Simulation summary

| compound | space group | system | functional | result | expt. |
|---|---|---|---|---|---|
| MoSe2Te2W | P3m1 | P = 1.5 GPa | GLLB-SC | hole conductivity effective mass (directional harmonic mean) 1.006 m_0 | - |
| Al2AsN | P4/mmm | ε_[100] = -1.5%, uniaxial | DFT-LDA | calculated VBM–CBM gap 0.00 eV | - |
| iridium nickel silicide IrNi3Si4 | Pm | under biaxial strain of +1.5% in the (010) plane | SevenNet-0 (machine-learned potential) | V/N 12.8 A^3/atom | - |
| S2SeZn3 | P3m1 | P = 3 GPa | GW (G₀W₀@PBE) | calculated direct band gap 2.589 eV | - |
| CdSSeZn | R3m | - | rev-vdW-DF2 | calculated VBM–CBM gap 0.64 eV | Cd0.5Zn0.5S0.5Se0.5 (wurtzite, P63mc): band gap 2.43 eV (film, 300 K, optical transmission) |
| As2Nb3P2Ta | Cm | under biaxial strain of +2.25% in the (010) plane | DFT (PBEsol) | calculated VBM–CBM gap 0.00 eV | - |
| Au2SO4 | Fddd | - | PBE+D3 | calculated VBM–CBM gap 0.94 eV | - |
| cadmium(II) telluride | - | - | B3LYP | calculated VBM–CBM gap 1.90 eV | band gap 1.44 eV (β, 300 K) |
| zirconium tantalum silicide ZrTa3Si4 | Pmm2 | - | RPBE | DOS near EF (about ±0.2 eV) 0.435 states/eV per atom | - |
| AgHf2O6Sb | R3 | - | CHGNet 0.3.0 (machine-learned potential) | V/N 15.2 A^3/atom | - |
| cadmium carbide CdC12 | - | sheet | DFT (PBEsol) | unit cell dimension a 4.258 angstrom; mean nearest-neighbour distance 1.611 angstrom | - |
| gahnite (zinc aluminate) | - | under biaxial strain of -1.5% in the (001) plane | rigid-ion Morse (force field) | strain energy 3.150 meV/atom; average in-plane stress (tensile positive) -3.689 GPa | - |